Simulation summary

| crystal | symmetry | case | theory | remark | result | measured |
|---|---|---|---|---|---|---|
| monoclinic Cu2 Hg1 Se2 Si1 Te2 | C2 | - | r²SCAN | - | enthalpy of formation -0.24 eV/atom | - |
| hexagonal La1 P1 Pd1 | P6_3/mmc | - | r²SCAN, quasi-harmonic to first order | - | average linear CTE at 300 K (r2SCAN) 10.5 ×10⁻⁶ K⁻¹; average linear thermal expansion coefficient from 300 to 1000 K calculated with r2SCAN 11.0 ×10⁻⁶ K⁻¹; Grüneisen γ (300 K, r²SCAN) 1.774; α_V B_T (300 K, r²SCAN) 3.30 MPa/K | - |
| orthorhombic Ge1 Hg1 S1 | Pmmn | - | r²SCAN+rVV10 | - | K_0 25 GPa | - |
| monoclinic Li1 Lu1 O8 W2 | P2/c | (010)-oriented surface | r²SCAN+rVV10 | - | E_surf 0.78 J/m^2 | - |
| Sr3Nb6O11 | P-3m1 | - | r²SCAN+rVV10 | - | volumetric mass density 5.95 g/cc; energy above the convex hull of competing phases 149 meV atom⁻¹; crystal binding energy relative to isolated atoms 6.59 eV/atom | - |
| Mn3O2F4 | P42/mnm | - | Boltzmann equation in r²SCAN+U | - | relative contribution of phonon coherences to the lattice thermal conductivity at 300 K (BTE, r2SCAN+U) 6.85 %; average frequency-normalised phonon broadening at 300 K at the r2SCAN+U level 1.9 % | - |
| tetragonal Ba1 La2 O5 Zn1 | I4/mcm | - | HSE06 | - | low-frequency dielectric constant 33.7 | static permittivity = 20.3 (polycrystal, microwave dielectric measurement) |
| Ti5Al2CN2 | R-3m | - | r²SCAN | without scattering by electrons; metallic, and in good metals electrons carry most of the heat; the lattice part leaves out scattering by electrons, so may be too high | a-axis lattice thermal conductivity at 300 K (r2SCAN, phonon BTE) 33.75 W m-1 K-1; lattice contribution to the thermal conductivity along b at 300 K (Boltzmann transport, r2SCAN meta-GGA) 33.75 W m-1 K-1; κ_L along c at 300 K (r2SCAN-BTE) 13.56 W m-1 K-1; isotopically pure average lattice thermal conductivity at 300 K (r2SCAN, BTE) 28.87 W m-1 K-1; κ_L along the highest-κ direction at 300 K (r2SCAN, BTE) 33.75 W m-1 K-1 | - |
| cubic Au1 Ir1 Ta6 | Pm-3 | - | r²SCAN | - | volumetric mass density 17.71 g/cc; energy above the convex hull of competing phases 30 meV atom⁻¹; crystal binding energy relative to isolated atoms 7.58 eV/atom; total DOS at the Fermi energy 0.79 per eV per atom | - |
| orthorhombic Hf3 Ir2 Y1 | Fmm2 | - | r²SCAN | - | ρ_ph(300 K) along the best-conducting direction (r2SCAN) 65.44 μΩ-cm; resistivity ratio of the least conductive to the most conductive direction at the r2SCAN level 1.83; ρ_ph(77 K) from Ziman's formula with r2SCAN 17.57 μΩ-cm; temperature coefficient of resistivity (TCR) due to electron-phonon scattering at 300 K 0.346 % per K; r2SCAN Drude scattering time τ at 300 K 8.3 fs; r2SCAN plasma frequency 2.59 eV | - |
| BaOsSi | P4/nmm | - | r²SCAN, for the best-conducting or the mean polarisation | above a zero of ε1 at 1.47 eV that is too damped to count | first plasmon energy E_p (best-conducting or mean polarisation) 10.13 eV | - |
| orthorhombic Ir1 Mg1 Ni1 | Imma | pair: Ir Ni | a learned potential, in random cells that it relaxed and DFT didn't | - | MLFF-predicted energy of ordering for MLFF-relaxed structures not relaxed in DFT 15 meV atom⁻¹ | - |
| orthorhombic Al4 Bi2 O9 | Pbam | - | r²SCAN | - | κ_L along the highest-κ direction at 300 K (r2SCAN, BTE) 9.48 W m-1 K-1 | - |
| tetragonal Ba1 Be2 N2 | I4/mcm | - | Slack's formula on r²SCAN's elastic constants | - | κ_L (Slack, 300 K) 11.3 W m-1 K-1 | - |
| monoclinic Cu1 O2 Rb3 | P2_1/c | (001)-oriented surface | r²SCAN | - | E_surf 0.27 J/m^2 | - |
| tetragonal B1 O4 V1 | I-4 | - | r²SCAN+rVV10 | - | calculated band gap 3.34 eV | - |